With r²SCAN, we obtain for Nb8Os (space group I4/mmm) an atomic volume of 17.5 Å3/atom.
With r²SCAN, we obtain for KPd4F12 (space group Im-3, No. 204) an atomic volume of 14.7 Å3/atom.
With r²SCAN, we obtain for PbCu2O2 (space group C2/c, No. 15) an atomic volume of 15.0 Å3/atom. Measurements on it find a volume of 15.08 Å³/atom (diffraction).
With HSE06+D3, we obtain for BiAl2Se4 (space group P4/nnc, No. 126) an atomic volume of 25.2 Å3/atom.